First-principles data

We ran r2SCAN meta-GGA on the silver indium antimonide Ag4InSb [No. 216] and found that its bare plasma frequency ω_pl is 5.50 eV, its root mean square (RMS) electron velocity on the Fermi surface is 8.45 ×10⁵ m/s and its bulk resistivity × electron mean free path is 15.2 ×10⁻¹⁶ Ω m².
We ran r2SCAN meta-GGA on SrLaIn6 intermetallic [No. 123] and found that its bare plasma frequency ω_pl is 5.66 eV, its root mean square (RMS) electron velocity on the Fermi surface is 8.13 ×10⁵ m/s, its bulk resistivity × electron mean free path is 13.1 ×10⁻¹⁶ Ω m², its minimum plasma frequency is 5.56 eV, its largest principal plasma frequency is 5.86 eV and its resistivity scaling figure of merit ρλ for the best axis is 12.3 ×10⁻¹⁶ Ω m².
We ran r2SCAN+rVV10 on Zr3Te4S2 [P3m1] and found that its bare plasma frequency ω_pl is 1.55 eV, its root mean square (RMS) electron velocity on the Fermi surface is 4.68 ×10⁵ m/s, its bulk resistivity × electron mean free path is 106 ×10⁻¹⁶ Ω m², its minimum plasma frequency is 0.12 eV, its largest principal plasma frequency is 1.90 eV and its resistivity scaling figure of merit ρλ for the best axis is 70.6 ×10⁻¹⁶ Ω m².
When the barium yttrium boride BaYB12 [No. 123] is calculated with r2SCAN meta-GGA, the bare plasma frequency ω_pl is 4.01 eV, the root mean square (RMS) electron velocity on the Fermi surface is 9.36 ×10⁵ m/s, the bulk resistivity × electron mean free path is 29.0 ×10⁻¹⁶ Ω m², the minimum plasma frequency is 3.25 eV, the largest principal plasma frequency is 4.34 eV and the resistivity scaling figure of merit ρλ for the best axis is 24.9 ×10⁻¹⁶ Ω m².
When Sc3Cu4Ga2 intermetallic [No. 164] is calculated with r2SCAN meta-GGA, the bare plasma frequency ω_pl is 3.51 eV, the root mean square (RMS) electron velocity on the Fermi surface is 4.67 ×10⁵ m/s, the bulk resistivity × electron mean free path is 19.3 ×10⁻¹⁶ Ω m², the minimum plasma frequency is 3.37 eV, the largest principal plasma frequency is 3.76 eV and the resistivity scaling figure of merit ρλ for the best axis is 18.2 ×10⁻¹⁶ Ω m².
When the yttrium scandium aluminum nitride Y2Sc4Al3N3 [No. 15] is calculated with r2SCAN meta-GGA, the bare plasma frequency ω_pl is 1.43 eV, the root mean square (RMS) electron velocity on the Fermi surface is 2.63 ×10⁵ m/s, the bulk resistivity × electron mean free path is 67.7 ×10⁻¹⁶ Ω m², the minimum plasma frequency is 0.92 eV, the largest principal plasma frequency is 1.63 eV and the resistivity scaling figure of merit ρλ for the best axis is 52.8 ×10⁻¹⁶ Ω m².
When Ba2IrGa6 intermetallic [No. 164] is calculated with r2SCAN meta-GGA, the bare plasma frequency ω_pl is 3.29 eV, the root mean square (RMS) electron velocity on the Fermi surface is 5.16 ×10⁵ m/s, the bulk resistivity × electron mean free path is 24.6 ×10⁻¹⁶ Ω m², the minimum plasma frequency is 3.14 eV, the largest principal plasma frequency is 3.36 eV and the resistivity scaling figure of merit ρλ for the best axis is 23.7 ×10⁻¹⁶ Ω m².
We ran r2SCAN meta-GGA on Nb2W6Mo3 [C2/m] and found that its bare plasma frequency ω_pl is 6.40 eV, its root mean square (RMS) electron velocity on the Fermi surface is 7.64 ×10⁵ m/s, its bulk resistivity × electron mean free path is 9.70 ×10⁻¹⁶ Ω m², its minimum plasma frequency is 5.85 eV, its largest principal plasma frequency is 6.86 eV and its resistivity scaling figure of merit ρλ for the best axis is 8.22 ×10⁻¹⁶ Ω m².
We ran r2SCAN meta-GGA on MgNi4As2 [P42/mnm] and found that its bare plasma frequency ω_pl is 3.61 eV, its root mean square (RMS) electron velocity on the Fermi surface is 3.57 ×10⁵ m/s, its bulk resistivity × electron mean free path is 15.2 ×10⁻¹⁶ Ω m², its minimum plasma frequency is 3.25 eV, its largest principal plasma frequency is 4.24 eV and its resistivity scaling figure of merit ρλ for the best axis is 12.5 ×10⁻¹⁶ Ω m².
When CaMgIrSn intermetallic [No. 36] is calculated with r2SCAN meta-GGA, the bare plasma frequency ω_pl is 3.81 eV, the root mean square (RMS) electron velocity on the Fermi surface is 5.68 ×10⁵ m/s, the bulk resistivity × electron mean free path is 20.4 ×10⁻¹⁶ Ω m², the minimum plasma frequency is 1.61 eV, the largest principal plasma frequency is 4.65 eV and the resistivity scaling figure of merit ρλ for the best axis is 14.7 ×10⁻¹⁶ Ω m².
We ran r2SCAN+rVV10 on Sr2ZnBi5 [I4mm] and found that its bare plasma frequency ω_pl is 5.24 eV, its root mean square (RMS) electron velocity on the Fermi surface is 7.97 ×10⁵ m/s, its bulk resistivity × electron mean free path is 15.7 ×10⁻¹⁶ Ω m², its minimum plasma frequency is 4.13 eV, its largest principal plasma frequency is 5.71 eV and its resistivity scaling figure of merit ρλ for the best axis is 13.8 ×10⁻¹⁶ Ω m².
When the ytterbium osmium oxide Yb3Os2O10 [No. 12] is calculated with r2SCAN meta-GGA, the bare plasma frequency ω_pl is 0.54 eV, the root mean square (RMS) electron velocity on the Fermi surface is 0.40 ×10⁵ m/s, the bulk resistivity × electron mean free path is 81.4 ×10⁻¹⁶ Ω m², the minimum plasma frequency is 0.34 eV, the largest principal plasma frequency is 0.67 eV and the resistivity scaling figure of merit ρλ for the best axis is 54.5 ×10⁻¹⁶ Ω m².
When ordered Mg0.25Zn0.75Rh [No. 166] is calculated with r2SCAN meta-GGA, the bare plasma frequency ω_pl is 6.33 eV, the root mean square (RMS) electron velocity on the Fermi surface is 6.65 ×10⁵ m/s, the bulk resistivity × electron mean free path is 8.51 ×10⁻¹⁶ Ω m², the minimum plasma frequency is 6.19 eV, the largest principal plasma frequency is 6.40 eV and the resistivity scaling figure of merit ρλ for the best axis is 8.38 ×10⁻¹⁶ Ω m².
We ran r2SCAN meta-GGA on the hafnium rhodium arsenide Hf2Rh5As [No. 55] and found that its bare plasma frequency ω_pl is 0.77 eV, its root mean square (RMS) electron velocity on the Fermi surface is 2.39 ×10⁵ m/s, its bulk resistivity × electron mean free path is 234 ×10⁻¹⁶ Ω m², its minimum plasma frequency is 0.57 eV, its largest principal plasma frequency is 0.93 eV and its resistivity scaling figure of merit ρλ for the best axis is 157 ×10⁻¹⁶ Ω m².
We ran r2SCAN meta-GGA on SrAu5Ga intermetallic [No. 119] and found that its bare plasma frequency ω_pl is 4.47 eV, its root mean square (RMS) electron velocity on the Fermi surface is 7.04 ×10⁵ m/s, its bulk resistivity × electron mean free path is 19.1 ×10⁻¹⁶ Ω m², its minimum plasma frequency is 4.35 eV, its largest principal plasma frequency is 4.53 eV and its resistivity scaling figure of merit ρλ for the best axis is 18.2 ×10⁻¹⁶ Ω m².
We ran r2SCAN+rVV10 on ordered TiSe1.5S0.5 [No. 6] and found that its bare plasma frequency ω_pl is 1.24 eV, its root mean square (RMS) electron velocity on the Fermi surface is 3.22 ×10⁵ m/s, its bulk resistivity × electron mean free path is 119 ×10⁻¹⁶ Ω m², its minimum plasma frequency is 0.47 eV, its largest principal plasma frequency is 1.48 eV and its resistivity scaling figure of merit ρλ for the best axis is 83.6 ×10⁻¹⁶ Ω m².
We ran r2SCAN meta-GGA on Zr2TeSe [P4mm] and found that its bare plasma frequency ω_pl is 1.97 eV, its root mean square (RMS) electron velocity on the Fermi surface is 2.37 ×10⁵ m/s, its bulk resistivity × electron mean free path is 34.7 ×10⁻¹⁶ Ω m², its minimum plasma frequency is 0.75 eV, its largest principal plasma frequency is 2.36 eV and its resistivity scaling figure of merit ρλ for the best axis is 24.9 ×10⁻¹⁶ Ω m².
We ran r2SCAN meta-GGA on Y3Pt8Au intermetallic [No. 160] and found that its bare plasma frequency ω_pl is 3.98 eV, its root mean square (RMS) electron velocity on the Fermi surface is 4.83 ×10⁵ m/s, its bulk resistivity × electron mean free path is 15.6 ×10⁻¹⁶ Ω m², its minimum plasma frequency is 3.94 eV, its largest principal plasma frequency is 4.06 eV and its resistivity scaling figure of merit ρλ for the best axis is 15.6 ×10⁻¹⁶ Ω m².
We ran r2SCAN+U on delafossite PdCrO2 and found that its bare plasma frequency ω_pl is 3.55 eV, its root mean square (RMS) electron velocity on the Fermi surface is 6.69 ×10⁵ m/s, its bulk resistivity × electron mean free path is 26.5 ×10⁻¹⁶ Ω m², its minimum plasma frequency is 0.60 eV, its largest principal plasma frequency is 4.33 eV and its resistivity scaling figure of merit ρλ for the best axis is 17.9 ×10⁻¹⁶ Ω m². In experiments on it, the plasma energy is 4.34 eV (single crystal, in the basal plane, 295 K, spectroscopic ellipsometry).
We ran r2SCAN+rVV10 on Sn6SbTe3S2 [C2/m] and found that its bare plasma frequency ω_pl is 3.31 eV, its root mean square (RMS) electron velocity on the Fermi surface is 6.11 ×10⁵ m/s, its bulk resistivity × electron mean free path is 30.0 ×10⁻¹⁶ Ω m², its minimum plasma frequency is 3.12 eV, its largest principal plasma frequency is 3.65 eV and its resistivity scaling figure of merit ρλ for the best axis is 26.4 ×10⁻¹⁶ Ω m².
When TiCuIn intermetallic [No. 194] is calculated with r2SCAN meta-GGA, the bare plasma frequency ω_pl is 3.09 eV, the root mean square (RMS) electron velocity on the Fermi surface is 2.91 ×10⁵ m/s, the bulk resistivity × electron mean free path is 16.2 ×10⁻¹⁶ Ω m², the minimum plasma frequency is 2.25 eV, the largest principal plasma frequency is 4.32 eV and the resistivity scaling figure of merit ρλ for the best axis is 8.87 ×10⁻¹⁶ Ω m².
We ran r2SCAN meta-GGA on La3Mg9Ag2 intermetallic [No. 71] and found that its bare plasma frequency ω_pl is 2.70 eV, its root mean square (RMS) electron velocity on the Fermi surface is 3.11 ×10⁵ m/s, its bulk resistivity × electron mean free path is 22.9 ×10⁻¹⁶ Ω m², its minimum plasma frequency is 2.48 eV, its largest principal plasma frequency is 2.85 eV and its resistivity scaling figure of merit ρλ for the best axis is 20.2 ×10⁻¹⁶ Ω m².
When the iridium tin boride Ir6Sn5B2 [No. 189] is calculated with r2SCAN meta-GGA, the bare plasma frequency ω_pl is 3.17 eV, the root mean square (RMS) electron velocity on the Fermi surface is 5.71 ×10⁵ m/s, the bulk resistivity × electron mean free path is 29.6 ×10⁻¹⁶ Ω m², the minimum plasma frequency is 2.89 eV, the largest principal plasma frequency is 3.66 eV and the resistivity scaling figure of merit ρλ for the best axis is 21.1 ×10⁻¹⁶ Ω m².
When TiRh6In5 intermetallic [No. 65] is calculated with r2SCAN meta-GGA, the bare plasma frequency ω_pl is 3.52 eV, the root mean square (RMS) electron velocity on the Fermi surface is 4.88 ×10⁵ m/s, the bulk resistivity × electron mean free path is 20.3 ×10⁻¹⁶ Ω m², the minimum plasma frequency is 2.71 eV, the largest principal plasma frequency is 4.66 eV and the resistivity scaling figure of merit ρλ for the best axis is 11.4 ×10⁻¹⁶ Ω m².